Calculated properties

When AcSbS3 (P2_1/c) is calculated with r2SCAN+rVV10, the calculated E_g (direct) is 2.23 eV. When CuAlN2 (I-42d) is calculated with HSE06 hybrid DFT, the calculated E_g (direct) is 0.72 eV. We ran r2SCANh on AgSbO3 (Pn-3) and found that its calculated E_g (direct) is 1.75 eV, its density is 6.69 g/cm³ and its E_compound − E_competing phases is 50 meV per atom. Experimentally, AgSbO3 (Fd-3m) has an optical gap of 2.3 eV (at room temperature, by spectroscopic ellipsometry, on a polished pressed pellet). When AuCrS2 (P63/mmc) is calculated with HSE06 hybrid DFT, the calculated E_g (direct) is 2.63 eV. When S (Pnnm) is calculated with HSE06 hybrid DFT, the calculated E_g (direct) is 3.30 eV. We ran HSE06 hybrid DFT on In6ReO12 (R-3) and found that its calculated E_g (direct) is 1.56 eV, its density is 7.61 g/cm³ and its E_compound − E_competing phases is 46 meV per atom. We ran HSE06 hybrid DFT on BaCu2O3 (I4_1/amd) and found that its calculated E_g (direct) is 2.73 eV. We ran r2SCAN+U on CrSi2O5 (C2/m) and found that its calculated E_g (direct) is 2.85 eV. When Zn2As2O7 (C2/m) is calculated with HSE06 hybrid DFT, the calculated E_g (direct) is 4.64 eV. When La2GdO4 (P-3m1) is calculated with HSE06 hybrid DFT, the calculated E_g (direct) is 1.39 eV. When kappa-Ga2O3 is calculated with r2SCAN meta-GGA, the calculated E_g (direct) is 3.16 eV. In experiments on it, the smallest direct gap is 5.0 eV (ε (κ)). When KAl2TaO6 (Pna2_1) (no spin) is calculated with r2SCAN meta-GGA, the calculated E_g (direct) is 4.18 eV. When AgSbS2 (R-3m) is calculated with HSE06 hybrid DFT, the calculated E_g (direct) is 1.41 eV. Experiment gives AgSbS2 (miargyrite, monoclinic, Cc) a band gap of 1.72 eV (powder, diffuse reflectance spectroscopy). When AuAlWO6 (C2/m) is calculated with r2SCAN meta-GGA, the calculated E_g (direct) is 1.71 eV. We ran r2SCAN+rVV10 on VSb3S6 (Cmcm) and found that its calculated E_g (direct) is 0.39 eV. We ran HSE06 hybrid DFT on La4GdO7 (Cm) and found that its calculated E_g (direct) is 1.32 eV. We ran r2SCAN meta-GGA on KAl5P4Te2 (I-4m2) and found that its calculated E_g (direct) is 1.15 eV. We ran HSE06 hybrid DFT on Cu2ZnO2 (P2_12_12_1) and found that its calculated E_g (direct) is 2.15 eV. We ran r2SCAN+U on KNa2Tl5Co4W4O20 (P1) and found that its calculated E_g (direct) is 1.63 eV. When CsNa3S10 (P21/c) is calculated with HSE06 hybrid DFT, the calculated E_g (direct) is 2.89 eV, the calculated electronic band gap E_g with SOC included is 2.80 eV, the density is 2.23 g/cm³ and the E_compound − E_competing phases is 12 meV per atom. We ran HSE06 hybrid DFT on Rb3AgO(NO3)F (P-6) and found that its calculated E_g (direct) is 1.99 eV. We ran HSE06 hybrid DFT on VTe (P6_3/mmc) and found that its calculated E_g (direct) is 1.35 eV and its calculated electronic band gap E_g with SOC included is 1.21 eV. We ran r2SCAN+U on Cs3Fe3Os4O16 (P-43m) and found that its calculated E_g (direct) is 1.84 eV. When RbLiS (P4/nmm) is calculated with r2SCAN meta-GGA, the calculated E_g (direct) is 3.47 eV. We ran HSE06 hybrid DFT on Li3Be2As2Cl (I4/mmm) and found that its calculated E_g (direct) is 2.01 eV. We ran r2SCAN+U on Ba4Ni5Ti4O20 (P3m1) and found that its calculated E_g (direct) is 0.36 eV. We ran r2SCAN meta-GGA on GaSbO4 (P2_12_12) (no spin) and found that its calculated E_g (direct) is 2.25 eV. We ran r2SCAN meta-GGA on LBO (LiB3O5) and found that its calculated E_g (direct) is 7.16 eV. Experiment gives LiB3O5 (Pna21) a band gap of 7.75 eV (298 K, direct). We ran r2SCAN meta-GGA on CsTiTe2 (P-3m1) and found that its calculated E_g (direct) is 0.54 eV and its calculated electronic band gap E_g with SOC included is 0.40 eV. We ran r2SCAN+U+rVV10 on FeGeF7 (Imma) and found that its calculated E_g (direct) is 3.66 eV. When GeS2 (P4_2/nmc) is calculated with HSE06 hybrid DFT, the calculated E_g (direct) is 2.49 eV. When BaZn4O5 (P21) is calculated with r2SCAN meta-GGA, the calculated E_g (direct) is 1.81 eV.